- CdZnSSe (P3m1), -2.4% uniaxial strain along [0001], other dimensions held: PBEsol (remark: without LO-TO splitting) maximum zone-center phonon frequency (no LO-TO splitting) 292 cm^-1
- tetragonal AlGa2Sc2N5 (I-4m2): PET-OMAD-S (machine-learned potential) (remark: without LO-TO splitting) maximum zone-center phonon frequency (no LO-TO splitting) 722 cm^-1
- CuTi4AlSe8 (F-43m): PET-OMat-S (machine-learned potential) (remark: without LO-TO splitting) maximum zone-center phonon frequency (no LO-TO splitting) 328 cm^-1
- tetragonal Ru2CeSi2 (I4/mmm), biaxially strained by -1% in the (001) plane: PBEsol (remark: without LO-TO splitting) maximum zone-center phonon frequency (no LO-TO splitting) 403 cm^-1
- trigonal SbGaAlP3 (P3m1): PET-OMat-S (machine-learned potential) (remark: without LO-TO splitting) maximum zone-center phonon frequency (no LO-TO splitting) 431 cm^-1
- Ti (P6/mmm): GFN1-xTB (tight binding) (remark: without LO-TO splitting) maximum zone-center phonon frequency (no LO-TO splitting) 281 cm^-1
- cubic WTi (Pm-3m), (001)-plane biaxial strain: +1%, cell clamped out of plane: PBE (remark: without LO-TO splitting) maximum zone-center phonon frequency (no LO-TO splitting) 232 cm^-1
- rhombohedral Pb2SSe (R-3m), biaxially strained by +0.5% in the (0001) plane: r2SCAN (remark: without LO-TO splitting) maximum zone-center phonon frequency (no LO-TO splitting) 189 cm^-1
- Sb2Se2Te, sheet: PBE (remark: without LO-TO splitting) maximum zone-center phonon frequency (no LO-TO splitting) 190 cm^-1
- tetragonal Pb2LiKCl6 (P4/mmm): PET-MAD-S 1.6 (machine-learned potential) (remark: without LO-TO splitting) maximum zone-center phonon frequency (no LO-TO splitting) 264 cm^-1
- orthorhombic Ga2MgGeN4 (Pmm2), biaxially strained by +2% in the (001) plane: PET-MAD-S 1.6 (machine-learned potential) (remark: without LO-TO splitting) maximum zone-center phonon frequency (no LO-TO splitting) 760 cm^-1
- YAl4BN6 (P3m1): PET-OMat-S (machine-learned potential) (remark: without LO-TO splitting) maximum zone-center phonon frequency (no LO-TO splitting) 1126 cm^-1
- MgSiN2 (R3m), +3% biaxial strain in the (0001) plane: PBE (remark: without LO-TO splitting) maximum zone-center phonon frequency (no LO-TO splitting) 1002 cm^-1; vs observed: unstrained MgSiN2 (wurtzite-derived orthorhombic, Pna21): highest zone-centre phonon = 1026 cm⁻¹ (powder, Raman)
- 1T-TaSe2 (P-3m1), biaxially strained by -2% in the (0001) plane: PBE+D3(BJ) (remark: without LO-TO splitting) maximum zone-center phonon frequency (no LO-TO splitting) 276 cm^-1
- rocksalt PbTe (Fm-3m): revTPSS (remark: without LO-TO splitting) maximum zone-center phonon frequency (no LO-TO splitting) 48 cm^-1; vs observed: highest zone-centre phonon = 31.7 cm⁻¹ (a transverse optical mode, at 300 K)
- GeSb2Se2Te2, ultrathin sheet: PET-OMat-S (machine-learned potential) (remark: without LO-TO splitting) maximum zone-center phonon frequency (no LO-TO splitting) 185 cm^-1
- monoclinic Al3InN2P2 (Pm): PET-OMat-S (machine-learned potential) (remark: without LO-TO splitting) maximum zone-center phonon frequency (no LO-TO splitting) 599 cm^-1
- SnScSbS4 (I-4m2): PET-OMAD-S (machine-learned potential) (remark: without LO-TO splitting) maximum zone-center phonon frequency (no LO-TO splitting) 308 cm^-1
- cubic PtMg2Li (Fm-3m), (001)-plane biaxial strain: +1%, cell clamped out of plane: PBEsol (remark: without LO-TO splitting) maximum zone-center phonon frequency (no LO-TO splitting) 360 cm^-1
- PtInGa (F-43m): PBEsol (remark: without LO-TO splitting) maximum zone-center phonon frequency (no LO-TO splitting) 162 cm^-1
- trigonal Al2ScN3 (P3m1), at the lattice parameters of GaAl2N3: PBEsol (remark: without LO-TO splitting) maximum zone-center phonon frequency (no LO-TO splitting) 847 cm^-1
- trigonal Zn2HgSeTe2 (P3m1), (0001)-plane biaxial strain: -3.6%, cell clamped out of plane: PBEsol (remark: without LO-TO splitting) maximum zone-center phonon frequency (no LO-TO splitting) 232 cm^-1
- alpha-NiS, biaxially strained by +1.2% in the (0001) plane: LDA (remark: without LO-TO splitting) maximum zone-center phonon frequency (no LO-TO splitting) 306 cm^-1; vs observed: unstrained NiS (R3m): highest zone-centre phonon = 370 cm⁻¹ (Raman)
- tetragonal Si2GeSn (P-4m2), (001)-plane biaxial strain: +2.4%, cell clamped out of plane: PET-OMat-S (machine-learned potential) (remark: without LO-TO splitting) maximum zone-center phonon frequency (no LO-TO splitting) 346 cm^-1
- rhombohedral H2NbBiO6 (R-3): MACE-MPA-0 (machine-learned potential) (remark: without LO-TO splitting) maximum zone-center phonon frequency (no LO-TO splitting) 1170 cm^-1
- orthorhombic Al4P2AsSb (Amm2): PBE (remark: without LO-TO splitting) maximum zone-center phonon frequency (no LO-TO splitting) 401 cm^-1
- beta-GaSe, pressure: 1.5 GPa: PBE+D3(BJ) (remark: without LO-TO splitting) maximum zone-center phonon frequency (no LO-TO splitting) 312 cm^-1; vs observed: GaSe (hexagonal layered (beta), P63/mmc) at ambient pressure: highest zone-centre phonon = 306.4 cm⁻¹ (single crystal, Raman scattering)
- vacancy-ordered double perovskite Cs2PbCl6 (Fm-3m): PBE (remark: without LO-TO splitting) maximum zone-center phonon frequency (no LO-TO splitting) 248 cm^-1
- monoclinic AlSc2N3 (C2/m): PET-MAD-S 1.6 (machine-learned potential) (remark: without LO-TO splitting) maximum zone-center phonon frequency (no LO-TO splitting) 748 cm^-1
- rocksalt NaF: PBE (remark: without LO-TO splitting) maximum zone-center phonon frequency (no LO-TO splitting) 237 cm^-1; vs observed: highest zone-centre phonon = 250.5 cm⁻¹
- hcp Al (P63/mmc): EAM (force field) (remark: without LO-TO splitting) maximum zone-center phonon frequency (no LO-TO splitting) 275 cm^-1
- AgCuIn4 (I422), +1% uniaxial strain along [001]: r2SCAN (remark: without LO-TO splitting) maximum zone-center phonon frequency (no LO-TO splitting) 176 cm^-1